Sn2S3Se [P-1], -3.6% biaxial strain in the (001) plane
functional: PBEsol0
theoretical band gap: 1.77 eV

Ba2Sc2O5 [P4/mmm], at 9 GPa
functional: MS2
theoretical minimum direct band gap: 1.740 eV

ScKSSe [No. 160]
functional: LDA
enthalpy of formation: -1.92 eV/atom

Ti3MoCo3Al [P-6m2]
functional: HSE06
remark: doubtful: it includes the strain energy of another functional's geometry
enthalpy of formation: 0.23 eV/atom

PtS [P42/m], +1% biaxial strain in the (100) plane
functional: PBEsol
E_strained − E_unstrained: 2.177 meV/atom
⟨σ_∥⟩ (tension positive): 2.108 GPa

MgS [No. 156]
functional: PET-OMAD-S (machine-learned potential)
atomic volume: 22.5 A^3/atom
measured: MgS (Fm-3m): volume 17.61 Å³/atom (diffraction)

SnCdPb2Te4 [No. 74], Imma order with 46% unlike pairs
functional: BEEF-vdW
remark: doubtful: it includes the strain energy of another functional's geometry
total-energy difference E − E(ordered Cmmm): -9.563 meV/atom

MnV4Co2Pd [I4/mmm]
functional: PBEsol
remark: without LO-TO splitting
highest Γ-point phonon frequency: 333 cm⁻¹

TaSn2VO8 [No. 71]
functional: r2SCAN+rVV10
atomic volume: 11.5 A^3/atom

ZnS [No. 156]
functional: LDA
theoretical minimum direct band gap: 1.937 eV
measured: ZnS (zincblende, F-43m): band gap 3.54 eV (300 K, direct)

SrPbSTe [No. 160]
functional: LDA
m_e*: 0.19 m_e

GaCsTe2 [No. 40]
functional: HSE06
atomic volume: 48.4 A^3/atom
measured: GaCsTe2 (C2/c): volume 38.40 Å³/atom (diffraction)

Mn5WSc4 [No. 123], spins ferromagnetic
functional: r2SCAN
net magnetization: 1.38 μB per atom

Ag6Ni5Mn [No. 71]
functional: r2SCAN
density of electronic states g(E) within roughly 0.4 eV on either side of the Fermi level: 0.907 states/eV per atom
spin polarization around the Fermi energy: -56.32 %
largest atomic spin magnetic moment: 4.222 μ_B

4Hb-TaSe2, -2.4% biaxial strain in the (10-10) plane
functional: r2SCAN+D3(BJ)
density of electronic states g(E) within roughly 0.4 eV on either side of the Fermi level: 0.519 states/eV per atom
E_strained − E_unstrained: 9.463 meV/atom
⟨σ_∥⟩ (tension positive): -2.899 GPa

NiPt3MoSi7 [No. 25]
functional: PBEsol
atomic volume: 15.4 A^3/atom

HgCu2SiSeTe3 [No. 8]
functional: N12
atomic volume: 26.2 A^3/atom

Y6PbGe3Si4 [P1]
functional: PBEsol
density of electronic states g(E) within roughly 0.4 eV on either side of the Fermi level: 0.435 states/eV per atom

Y2Cu4As5 [I4/mmm], +0.8% uniaxial strain along [110]
functional: HISS
density of electronic states g(E) within roughly 0.4 eV on either side of the Fermi level: 0.233 states/eV per atom

LuPt5As [P4/mmm]
functional: r2SCAN
atomic volume: 16.8 A^3/atom

Ga7NP3As3 [No. 160], at 4.5 GPa
functional: PBEsol
atomic volume: 19.0 A^3/atom

Hf3Zr3NiSb2 [P-62m]
functional: LDA
density of electronic states g(E) within roughly 0.2 eV on either side of the Fermi level: 0.731 states/eV per atom

LaIBr [No. 11]
functional: rVV10+SOC
theoretical band gap: 0.00 eV

Nb6C3N [No. 146]
functional: r2SCAN
enthalpy of formation: -0.80 eV/atom

V2ZnO4 [No. 160], no spin
functional: r2SCAN
density of electronic states g(E) within roughly 0.4 eV on either side of the Fermi level: 0.498 states/eV per atom

Mn3N2 [No. 139], -3% uniaxial strain along [001]
functional: PBEsol
remark: not the ground state; doubtful
E_strained − E_unstrained: 12.18 meV/atom

Tl2SbBi [No. 216]
functional: SCAN+rVV10
remark: doubtful: it includes the strain energy of another functional's geometry
total-energy difference E − E(ordered P-4m2): 0.952 meV/atom

PtTa [No. 221]
functional: PBEsol
589 nm reflectivity: 81.98 %
extinction coefficient k at 589 nm: 3.484

CoBa4 [No. 43]
functional: PBEsol+DMFT
largest paramagnetic-state d-shell local moment at long times: 0.215 μ_B
largest instantaneous d-shell magnetic moment: 1.225 μ_B
quasiparticle mass enhancement factor m*/m_b: 1.139

cubic perovskite NiKF3, -0.75% biaxial strain in the (001) plane
functional: TPSS
theoretical band gap: 2.08 eV
measured: unstrained NiKF3 (cubic perovskite, Pm-3m): band gap 6.2 eV (approximate value)

Cu6CoPt [No. 123], +1.6% biaxial strain in the (001) plane
functional: LDA
density of electronic states g(E) within roughly 0.2 eV on either side of the Fermi level: 0.773 states/eV per atom
spin polarization around the Fermi energy: -58.31 %
largest atomic spin magnetic moment: 1.351 μ_B

In4AuAg2 [No. 12]
functional: SevenNet-l3i5 (machine-learned potential)
remark: doubtful: it relaxed to a cell whose proportions differ from the given one's by over 8%
lowest q = 0 optical phonon frequency ν_opt (minus sign if imaginary): 40.26 cm⁻¹